Simulation summary

r²SCAN+rVV10 predicts that KRbBr [P3m1, No. 156] has a magnetization M of 0.00 Bohr magnetons per atom.
r²SCAN+rVV10 predicts that YScO₆H₆ [R-3, No. 148] has a magnetization M of 0.00 Bohr magnetons per atom.
r²SCAN+rVV10 predicts that RbNi(SeH)Se [Cmce] has an average volume per atom of 21.8 Å^3/atom.
DFT (PBEsol) predicts that CuPdMgLi [P4/nmm, No. 129] has a density ρ of 6.03 g/cm3 and a Fermi-level density of states of 0.32 per eV per atom.
r²SCAN+rVV10 gives InI2 [P-3m1] an average volume per atom of 37.2 Å^3/atom. As measured, InI2 (Pnna) has a volume of 42.98 Å³/atom (diffraction).
r2SCAN meta-GGA gives FeLiSi₂O₆ pyroxene [C2/c, No. 15] a density ρ of 3.40 g/cm3, an energy above the convex hull of competing phases of 10 meV per atom and an atomization energy per atom of 5.86 eV per atom.
DFT (PBE) predicts that Pt₉Gd [R-3m, No. 166] has a shear modulus of 73 GPa and an E of 196 GPa.
r2SCAN meta-GGA gives AgHgSe₂O₈ [P-1, No. 2] an energy above the convex hull of competing phases of 19 meV per atom.
HSEsol gives SrBaO₂ [R-3m, No. 166] a theoretical Eg^dir of 4.18 eV, a density ρ of 5.89 g/cm3 and an energy above the convex hull of competing phases of 12 meV per atom.
r2SCAN meta-GGA gives Nb2N3 [Pnma] a bulk modulus B of 327 GPa. Experiment gives it a bulk modulus of 300 GPa (compression in a diamond anvil cell).
r2SCAN meta-GGA gives NbTiBaNaO₆ [F-43m, No. 216] a formation energy from the elements of -3.05 eV per atom.
r²SCAN+U gives ScMoO₄H₂ [Fdd2, No. 43] a formation energy from the elements of -2.26 eV per atom.